As measured, unstrained Ta2O5 (phase not stated) has a band gap of 4.0 eV. rVV10 gives Ta₂O₅ [Cmmm, orthorhombic] (-2% biaxial strain in the (100) plane) a calculated band gap of 2.2 eV.

PBE gives PtNiGe₂ [Pmn2₁, orthorhombic] (+2% uniaxial strain along [001]) a calculated band gap of 0.0 eV.

PET-OMat-S (machine-learned potential) gives Y₂GaP₃ [P-6m2, hexagonal] a lowest optical phonon at the zone centre (negative if imaginary) of -41.27 cm⁻¹.

PBE predicts that Tb₂Fe₁₇C₃ [R-3m, rhombohedral] has an energy of formation of -0.1 eV per atom.

r²SCAN gives MoRu₃ [P-6m2, hexagonal] (+3% uniaxial strain along [11-20]) a density of states within about 0.2 eV of the Fermi level of 0.930 states/eV per atom and a mean Fermi velocity of 4.765 10⁵ m/s.

PBE+U gives EuRh6Si4 [P-6m2] a lattice constant a of 7.063 Å and a lattice constant c of 3.801 Å.

PET-OMat-S (machine-learned potential) predicts that WNiSi₄ [C2/m, monoclinic] has an energy of formation of -0.2 eV per atom.

LDA predicts that SnTaS₂Se₂ [P3m1, trigonal] has a calculated band gap of 0.0 eV.

LDA gives alpha-MnTe (-1% biaxial strain in the (0001) plane) (remark: doubtful) a density of states within about 0.2 eV of the Fermi level of 0.210 states/eV per atom.

PBE gives K₂CdSe₂O₆ [R-3m, rhombohedral] (+1% biaxial strain in the (0001) plane, other dimensions held) a lowest optical phonon at the zone centre (negative if imaginary) of -41.24 cm⁻¹, a mean electronic relative permittivity of 3.135, a long-wavelength refractive index (mean over directions) of 1.771 and a birefringence (extraordinary less ordinary index) of -0.222.

PBE predicts that Pb₄C₃Ge [P-43m, cubic] (+1.5% uniaxial strain along [110]) has a density of 8.664 g/cm³, a mean distance to the nearest neighbour of 2.415 Å, a shortest distance from Ge to its first shell of neighbours of 2.617 Å, a longest distance from Ge to its first shell of neighbours of 2.623 Å and a mean transverse strain of -0.400 %.

PBE gives gamma′-Fe4C [Pm-3m] a calculated band gap of 0.0 eV.

r²SCAN predicts that Ba₂TiSnO₆ [P4/mmm, tetragonal] (+3% biaxial strain in the (001) plane) has a volume of 14 Å³ per atom.

WC predicts that MgCd₃Zn₂O₆ [P3m1, trigonal] has a calculated band gap of 0.0 eV.

r²SCAN predicts that Hf2N [P42/mnm] (at 16 GPa) has a volume of 14 Å³ per atom.

SevenNet-0 (machine-learned potential) predicts that ordered NiGe₀.₁₂₅Si₀.₈₇₅ [Pm, monoclinic] has a shear modulus (Hill average) of 37.04 GPa, a Young's modulus (Hill average) of 103.2 GPa, a Poisson's ratio (Hill average) of 0.393, a longitudinal speed of sound in a polycrystal of 5.830 km/s, a transverse speed of sound in a polycrystal of 2.444 km/s and an elastic Debye temperature of 355.9 K.

LDA predicts that ordered ZnS₀.₈Se₀.₂ [I-4m2, tetragonal] (+2.4% biaxial strain in the (001) plane) has a hole mass (harmonic mean over directions) of 0.317 m_e.

PBE+D3(BJ) predicts that WTi₃S₃Se₅ [Pm, monoclinic] has a lattice constant a of 5.827 Å, a lattice constant b of 3.336 Å, a lattice constant c of 12.14 Å, a density of 5.758 g/cm³, a mean distance to the nearest neighbour of 2.459 Å and a β of the conventional cell of 90.81 °.

AM05 predicts that Zn3PAs [Cmme] has a density of states within about 0.2 eV of the Fermi level of 0.191 states/eV per atom.

rSCAN gives NbVO₅ [Cm, monoclinic] a calculated band gap of 2.1 eV.

PBE predicts that MgSe [P6₃mc, hexagonal] has a volume of 27 Å³ per atom.

LDA (VWN) gives WCrP₂Cl₂ [P-6m2, hexagonal] (at 1.5 GPa) a calculated band gap of 0.0 eV.

PET-OMat-S (machine-learned potential) gives In₂GaAsSb₂ [Pmn2₁, orthorhombic] a bulk modulus of 43 GPa.

PBEsol predicts that ordered Sn₀.₅Si₀.₅O₂ [Pc, monoclinic] (-2% biaxial strain in the (001) plane) has an energy relative to the unstrained cell of 2.498 meV/atom and a mean in-plane stress, positive in tension of -1.345 GPa.

Experiment gives BN (P63/mmc) a formation enthalpy of -254.4 kJ/mol (hexagonal, 298 K). r²SCAN+rVV10 gives h-BN [P63/mmc] (remark: doubtful: it includes the strain energy of another functional's geometry) an energy of formation of -1.4 eV per atom.

optB88-vdW gives CuAu-ordered GaAlAs2 [P-4m2] a mean electron mass of 0.05 electron masses.

PBEsol gives SnZnTe2 [R-3m] a bulk modulus of 54 GPa.

revPBE gives ordered Zr₀.₅Ti₀.₅S₂ [P4/nbm, tetragonal] (started as Pban) (remark: doubtful: it includes the strain energy of another functional's geometry) an energy of formation of -1.1 eV per atom.

HSE06@PBE predicts that ordered Ga₀.₅Al₀.₅N [P3m1, trigonal] (-0.8% biaxial strain in the (10-10) plane) has a calculated smallest direct gap of 3.942 eV.

PBE predicts that hexagonal MnPtGa [P63/mmc] (spins alternating (10-10) planes) has a density of states within about 0.4 eV of the Fermi level of 0.614 states/eV per atom, a largest spin moment on one atom of 3.467 μB and an energy relative to the ferromagnetic start of 42.08 meV per Mn atom.

In the lab, Li2SO4 (P21/c) shows a = 8.474 Å (diffraction, on the paper's own axes). In the lab, unstrained Li2SO4 (P21/c) shows a density of 2.21 g/cm³ (288 K). r²SCAN predicts that β-Li2SO4 [P21/c] (-2.25% uniaxial strain along [010]) has a lattice constant a of 8.516 Å, a lattice constant b of 4.834 Å, a density of 2.252 g/cm³, a mean distance to the nearest neighbour of 1.604 Å, a shortest distance from S to its first shell of neighbours of 1.477 Å and a longest distance from S to its first shell of neighbours of 1.483 Å.

When SiC (6H, P63mc) is measured, the density is 3.21 g/cm³ (calculated from cell, X-ray). rev-vdW-DF2 gives SiC [Imm2, orthorhombic] a density of 2.604 g/cm³, a mean distance to the nearest neighbour of 1.773 Å, a lattice constant a of 2.704 Å, a lattice constant b of 3.037 Å, a lattice constant c of 18.68 Å and a mean distance from the Si site to its first shell of neighbours of 1.895 Å.